r2SCAN run on monoclinic BiPt5Se3 [Pc] finished: bulk modulus K = 131 GPa
r2SCAN+rVV10 run on SiTeS [I212121], temperature: 300 finished: lattice contribution to the thermal conductivity at 300 K, maximized over direction (Boltzmann equation, r2SCAN functional) = 4.82 W/(m·K), isotopically pure average lattice thermal conductivity at 300 K (r2SCAN, BTE) = 3.94 W/(m·K), Γ_4ph/Γ_total of heat-carrying phonons at 300 K (r2SCAN, BTE) = 20.5 %, cutoff MFP giving half of the total lattice thermal conductivity at 300 K by the BTE with the r2SCAN meta-GGA = 30.9 nm, phononic thermal conductivity κph parallel to the crystallographic a axis at 300 K from the BTE at the r2SCAN level = 3.12 W/(m·K), r2SCAN lattice thermal conductivity κL in the b direction at 300 K from the phonon Boltzmann equation = 3.58 W/(m·K)
Boltzmann equation in the hybrid HSE06, with Na's mass set to 28.1 run on Na6Ni3Si34 [R-3m], temperature: 300, mass of: Na, mass: 28.1 (remark: without scattering by electrons; metallic, and in good metals electrons carry most of the heat; the lattice part leaves out scattering by electrons, so may be too high) finished: κL along b at 300 K (BTE, HSE06, one element's mass modified) = 4.66 W/(m·K), κ_lat,c (300 K, BTE, HSE06, mass substitution on one element) = 4.77 W/(m·K)
HSE06 run on hexagonal Sr2Pb [P63/mmc] finished: volume = 37.5 A^3/atom [measured: Sr2Pb (Pnma): volume 38.47 Å³/atom (diffraction)]
r2SCAN+rVV10 run on tetragonal SrPb4Se5 [I4/m] finished: formation energy from the elements = -1.01 eV/atom
r2SCAN run on hexagonal B6TeO12 [P6], temperature: 300 finished: Γ_4ph/Γ_total of heat-carrying phonons at 300 K (r2SCAN, BTE) = 3.9 %, cutoff MFP giving half of the total lattice thermal conductivity at 300 K by the BTE with the r2SCAN meta-GGA = 173.9 nm
r2SCAN+rVV10 with independent particles and HSE06's gap run on orthorhombic Na2Cu2SeS [Pmmn] finished: spread in the absorption edge across light polarizations = 2.60 eV, ε∞ (IPA) = 6.19, maximum theoretical power conversion efficiency (PCE) of a solar absorber layer 500 nm thick = 32.5 %, α at λ = 589 nm = 5.86 per μm
r2SCAN run on BiGeTe4 [P-3m1], (01-12) surface finished: E_surf = 0.30 J m⁻²